First-principles data

the TlAg<sub>2</sub>NaSe<sub>2</sub>(11-20) surface (space group P-3m1, trigonal) (4.5 Å film) was studied in HISS+SOC, where its theoretical smallest direct gap equals 2.093 eV.
CsClF<sub>6</sub> (space group R-3m, rhombohedral) was studied in HSE06, where its theoretical smallest direct gap equals 4.481 eV.
A freestanding sheet of 1T-hafnium diselenide (2 layers) was studied in r²SCAN, where its theoretical smallest direct gap equals 1.772 eV. Measurements on bulk HfSe2 (1T, P-3m1) find a smallest direct gap of 2.02 eV (reflectivity).
Within HSE06, the PdPtBa<sub>2</sub>(010) surface (space group P2<sub>1</sub>/m, monoclinic) (6.9 Å film) (remark: doubtful: the gap is so narrow that the bands may be crossed or inverted) is found to have a theoretical smallest direct gap of 0.096 eV.
Within HSEsol, a freestanding sheet of scandium oxybromide (space group Pmmn, orthorhombic) (2 layers) is found to have a theoretical smallest direct gap of 4.864 eV and a m<sub>h</sub>* (harmonic average over directions) of 1.034 m0.
Tl<sub>2</sub>BeGeTe<sub>4</sub> (space group I-42m, tetragonal) was studied in mTASK, where its theoretical smallest direct gap equals 1.448 eV.
A (100) thin film of Al<sub>2</sub>CaSe<sub>4</sub> (about 7 Å thick (on the ordered crystal's own axes), with Te for the outermost Se) was studied in HISS, where its theoretical smallest direct gap equals 3.664 eV.
AlSc<sub>5</sub>N<sub>6</sub> (space group Cmmm, orthorhombic) was studied in HSE06, where its theoretical smallest direct gap equals 1.237 eV.
The (11-20) surface of KLaS2 (space group R-3m) (10.6 Å film) was studied in HSE06, where its theoretical smallest direct gap equals 3.080 eV.
Within HSE06, the potassium tantalate(11-20) surface (space group R-3, rhombohedral) (5.4 Å film) is found to have a theoretical smallest direct gap of 5.820 eV. Experimentally, bulk KTaO3 (Pm-3m) has a smallest direct gap of 4.35 eV (single crystal, spectroscopic ellipsometry).
A freestanding sheet of ZrTeS<sub>4</sub> (space group C2/m, monoclinic) (2 layers) was studied in LDA, where its theoretical smallest direct gap equals 1.105 eV.
Within mTASK, the strontium orthosilicate(001) surface (space group Fddd, orthorhombic) (16.1 Å film) (remark: doubtful: the result may have an error that comes from the set-up or the analysis) is found to have a theoretical smallest direct gap of 5.826 eV.
the potassium azide(11-20) surface (space group R-3m, rhombohedral) (4.1 Å film) was studied in r2SCAN+rVV10, where its theoretical smallest direct gap equals 4.706 eV.
Within r2SCAN+D3(BJ), AgRbO<sub>2</sub> (space group C2/c, monoclinic) is found to have a theoretical smallest direct gap of 1.815 eV.
The (11-20) surface of Mg2HgZnTe4 (space group P3m1) (4.5 Å film) was studied in HSE06, where its theoretical smallest direct gap equals 3.144 eV.
Within HISS, the Zn<sub>2</sub>HgSSe<sub>2</sub>(010) surface (space group Cm, monoclinic) (8.0 Å film) is found to have a theoretical smallest direct gap of 2.707 eV.
the Ag<sub>2</sub>CaTeSe<sub>4</sub>(110) surface (space group Imma, orthorhombic) (8.5 Å film) was studied in HSE06, where its theoretical smallest direct gap equals 0.757 eV.
Within HSE06, SnPbSe<sub>2</sub> (space group R-3m, rhombohedral) is found to have a theoretical smallest direct gap of 0.214 eV.
Sn<sub>4</sub>OF<sub>6</sub> (space group P2<sub>1</sub>2<sub>1</sub>2<sub>1</sub>, orthorhombic) was studied in HSE06, where its theoretical smallest direct gap equals 4.525 eV.
Within HSE06, Cd5S2Se2Te (space group Cm) is found to have a theoretical smallest direct gap of 1.222 eV.
Within HISS, ordered InSe<sub>0.75</sub>S<sub>0.25</sub> (space group Pm, monoclinic) is found to have a theoretical smallest direct gap of 1.672 eV and a m<sub>h</sub>* (harmonic average over directions) of 0.337 m0.
Within HSE06+D3(BJ), a freestanding sheet of ordered W<sub>0.6</sub>Mo<sub>0.4</sub>S<sub>1.4</sub>Se<sub>0.6</sub> (space group Cm, monoclinic) (1 layer) is found to have a theoretical smallest direct gap of 2.144 eV and a m<sub>h</sub>* (harmonic average over directions) of 0.433 m0.
the lithium oxide(101) surface (space group P4<sub>2</sub>/mnm, tetragonal) (10.0 Å film) was studied in r2SCAN+D4, where its theoretical smallest direct gap equals 3.358 eV.
the ZnCd<sub>2</sub>Se<sub>3</sub>(110) surface (space group Cmc2<sub>1</sub>, orthorhombic) (8.2 Å film) was studied in r²SCAN, where its theoretical smallest direct gap equals 2.104 eV. When bulk ZnCd2Se3 (alloy, P63mc) is measured, the band gap is 1.99 eV (295 K, photoluminescence).